Calculated properties

- BaSbSi (P-6m2, #187), on the lattice of BaGeSi: vdW-DF3-opt2 calculated energy band gap 0.00 eV
- NS2O (P-1, #2), at 2 GPa: PET-OMAD-S+D3(BJ) (machine-learned potential) (remark: without LO-TO splitting) highest phonon wavenumber at q = 0 (without LO–TO splitting) 1137 cm-1
- Ag2Co5 (I4/mmm): PBEsol+DMFT largest persistent d-electron local moment in the paramagnet 1.124 μ_B, maximum short-time (τ = 0) d-shell moment 1.703 μ_B, mass enhancement m*/m 3.184
- tetragonal WO3 (P4/ncc), -1% biaxial strain in the (001) plane: DFT-r2SCAN volume per atom 13.3 Å³/atom [experiment: unstrained WO3 (P4/ncc): volume = 13.74 Å³/atom (diffraction)]
- Pt4Zn3Al (I4/mmm, #139): DFT-PBEsol D(E) averaged from about 0.2 eV below to about 0.2 eV above EF 0.213 states/eV per atom, arithmetic mean of the Voigt and Reuss shear moduli 80.57 GPa, aggregate Young's modulus Y (VRH) 213.6 GPa, C11 295.5 GPa, C12 165.2 GPa, C13 163.8 GPa
- Cu2SnGeP4 (I-4, #82): DFT-HSE06 D(E) averaged from about 0.2 eV below to about 0.2 eV above EF 0.412 states/eV per atom
- Ni4AuIn3 (P4/mmm): DFT-PBEsol calculated energy band gap 0.00 eV
- HfZrP2S2 (Imm2): PET-MAD-S 1.6 (machine-learned potential) minimum optical phonon frequency ω_min at the Γ point (imaginary modes negative) 113.7 cm-1